{"compound": "tetragonal FeNiCdPb", "space_group": "#99", "method": "GGA-PBEsol", "crystal density [g/cm^3]": 11.04, "mean nearest-neighbour (NN) spacing [Å]": 2.729, "a-axis length [Å]": 3.173, "c-axis lattice parameter [Å]": 6.485, "mean Cd-site bond distance (CN = 8) [Å]": 2.726}
{"compound": "AlB2-type niobium diboride", "space_group": "#191", "method": "GGA-PBEsol", "a-axis length [Å]": 3.094, "c-axis lattice parameter [Å]": 3.292, "crystal density [g/cm^3]": 6.967, "mean nearest-neighbour (NN) spacing [Å]": 2.001, "minimum distance from Nb to its nearest neighbors [Å]": 2.429, "largest Nb–ligand distance in the first coordination shell [Å]": 2.429, "experiment": "a = 3.102 Å, density 6.97 g/cm³ (hexagonal)"}
{"compound": "orthorhombic FeNiB", "space_group": "#69", "system": "+3% uniaxial strain along [001]", "method": "GGA-PBE", "DOS within ~0.2 eV of EF [states/eV per atom]": 0.830, "degree of spin polarisation around EF [%]": 0.04, "highest spin moment of any atom [μ_B]": 1.589}
{"compound": "Zr2SSe3", "system": "2D form", "method": "HSE06@PBE", "calculated bandgap [eV]": 1.64}
{"compound": "monoclinic Sc3AlN4", "space_group": "#6", "system": "on the lattice of In3AlN4", "method": "SevenNet-l3i5 (machine-learned potential)", "GH [GPa]": 51.83, "Hill Young's modulus EH [GPa]": 134.2, "Voigt-Reuss-Hill Poisson ratio ν_VRH": 0.294, "longitudinal wave speed cL in a polycrystal [km s⁻¹]": 7.574, "transverse sound velocity vt of the polycrystalline aggregate [km s⁻¹]": 4.090, "Debye temperature from elastic constants [K]": 556.1}
{"compound": "HgZn3S4", "space_group": "P3m1", "system": "+3.38% shear strain between [1-100] and [11-20]", "method": "PET-OMat-S (machine-learned potential)", "E_strain [meV/atom]": 1.942, "shearing stress [GPa]": 0.855}
{"compound": "monoclinic MgPb4Se3Te2", "space_group": "#8", "method": "HSE06@PBE", "calculated direct gap Eg,dir [eV]": 1.336}
{"compound": "monoclinic GeSi2O6", "space_group": "#5", "system": "+1.5% biaxial strain in the (010) plane", "method": "r²SCAN", "E_strain [meV/atom]": 1.299, "average in-plane stress (tensile positive) [GPa]": 1.644}
{"compound": "HfTiVTe6", "space_group": "P3m1", "method": "optB88-vdW", "net spin moment [μB per atom]": 0.13}
{"compound": "hexagonal NaYPd10", "space_group": "#191", "method": "DFT-LDA", "remark": "doubtful: it includes the strain energy of another functional's geometry", "ΔHf [eV per atom]": -0.22}
{"compound": "A15 Zr3Sn", "method": "vdW-DF", "DOS within ~0.2 eV of EF [states/eV per atom]": 1.387}
{"compound": "tetragonal CdZnC4N4S4", "space_group": "#82", "system": "+2.4% uniaxial strain along [001]", "method": "GGA-PBEsol", "average transverse strain [%]": -0.349}
{"compound": "Fe3Co2Pd", "space_group": "P-3m1", "method": "EAM (force field)", "GH [GPa]": 62.43, "Hill Young's modulus EH [GPa]": 168.3, "C11 [GPa]": 305.1, "C12 [GPa]": 137.5, "C13 [GPa]": 110.1, "C33 [GPa]": 336.9}
{"compound": "SbVBr8", "space_group": "P2", "system": "-4.5% biaxial strain in the (010) plane", "method": "PBE+D3(BJ)", "E_strain [meV/atom]": 11.05, "average in-plane stress (tensile positive) [GPa]": -1.398}
{"compound": "hexagonal InGa3N4", "space_group": "#186", "system": "+1.12% shear strain between [1-100] and [0001]", "method": "GGA-PBEsol", "frequency of the lowest Γ-point optical mode (negative values denote imaginary frequencies) [cm⁻¹]": 101.0}
{"compound": "karrooite (MgTi2O5)", "space_group": "Cmcm", "system": "+6.75% shear strain between [010] and [001]", "method": "rigid-ion Morse (force field)", "E_strain [meV/atom]": 10.86, "shearing stress [GPa]": 4.496}
{"compound": "ScInGa2O6", "space_group": "Cm", "system": "+1% biaxial strain in the (001) plane", "method": "GGA-PBE", "calculated bandgap [eV]": 1.78}
{"compound": "GeSb2STe3", "system": "2D form, +1.5% uniaxial strain in its plane, at right angles to a shortest lattice vector", "method": "r²SCAN", "mean nearest-neighbour (NN) spacing [Å]": 2.847, "thickness t measured between outermost atomic centres [Å]": 10.88, "minimum distance from S to its nearest neighbors [Å]": 2.649, "largest S–ligand distance in the first coordination shell [Å]": 2.826, "lateral strain ε_lat (in-plane) [%]": -0.712}
{"compound": "tetragonal TiTaCN", "space_group": "#123", "method": "LAK", "volume [Å3/atom]": 10.6}
{"compound": "trigonal LaYAl2O6", "space_group": "#164", "method": "GGA-PBE", "frequency of the lowest Γ-point optical mode (negative values denote imaginary frequencies) [cm⁻¹]": 99.14}
{"compound": "rhombohedral TaGe2Sb", "space_group": "#160", "system": "+2% biaxial strain in the (0001) plane", "method": "GGA-PBEsol", "volume [Å3/atom]": 20.7}
{"compound": "hexagonal Pd4GeSn", "space_group": "#187", "system": "at 7.5 GPa", "method": "GGA-PBEsol", "DOS within ~0.2 eV of EF [states/eV per atom]": 0.434}
{"compound": "trigonal Mo2GeSn", "space_group": "#156", "method": "GGA-PBE", "crystal density [g/cm^3]": 7.710, "mean nearest-neighbour (NN) spacing [Å]": 2.629, "a-axis length [Å]": 4.123, "c-axis lattice parameter [Å]": 5.607, "mean Mo-site bond distance (CN = 4) [Å]": 2.643}
{"compound": "CaReH9", "space_group": "P63/mmc", "method": "PET-OMat-S+D3(BJ) (machine-learned potential)", "compression modulus [GPa]": 42}